Computed values

crystal, symmetry, case, theory, calculated band-gap energy [eV], measured
zirconium monogermanide, P213, -, r2SCAN, 0.00, "ZrGe (Pnma): band gap = 0 eV (metallic, no gap)"
Be2Sn2As3P, C2, -, HSE06, 1.34, -
Cu3SbTe4, I-42m, -, HSE06, 0.00, -
LiGaSi2Se6, Cc, -, HSEsol, 3.06, -
langasite-type La3Ga5HfO14, -, -, HSE06, 5.59, -
Ba3AlSbO7, I4mm, -, HSE06, 2.97, -
YAlO3, Pnma, -, PBE0, 8.20, -
ordered Ta0.5Nb0.5O2, C2/m, -, HSE06, 0.84, -
chalcopyrite ZnGeSb2, I-42d, -, HSE06, 0.61, -
ScMoO2 (scandium molybdenum oxide), C2/c, -, r2SCAN+U, 0.40, -
RbSnH (rubidium tin hydride), P21/m, -, HSE06, 1.00, -
wurtz-stannite Cu2CdSiSe4, -, -, HSE06, 1.62, -
NbNiSi2 (niobium nickel silicide), Pnma, -, r2SCAN, 0.00, -
Pb4SnTe5 (lead tin telluride), R-3m, -, r2SCAN+rVV10, 0.78, "Pb0.8Sn0.2Te (alloy, Fm-3m): band gap = 0.21 eV (300 K, p-type, electrolyte contact, near-surface region, capacitance-voltage extrapolation)"
ZrSi2O6, C2/c, -, HSE06, 6.87, -
Ba5O(AsO4)3, P63/m, -, HSE06, 3.38, -
zircon-type LuVO4, I41/amd, -, HSE06, 4.59, band gap = 3.87 eV (luminescence excitation spectra)
GeV3O9, P4212, -, r2SCAN+U, 1.42, -
Ag3SbO4, P41, -, evGW0, 1.28, -
LaCoN3 (lanthanum cobalt nitride), P4bm, -, HSE06, 0.00, -
Li3LaAs2 (lithium lanthanum arsenide), P-3m1, start: HSE06, G0W0@HSE06 with spin-orbit coupling, 0.96, -
Al2Sn2O7 (aluminum tin oxide), C2/c, -, HSE06, 3.99, -
BiScTe3, R3m, -, HSE06, 1.10, -
BiGa2Al(BO3)4, C2, -, DD-RSH-CAM with spin-orbit coupling, 5.79, -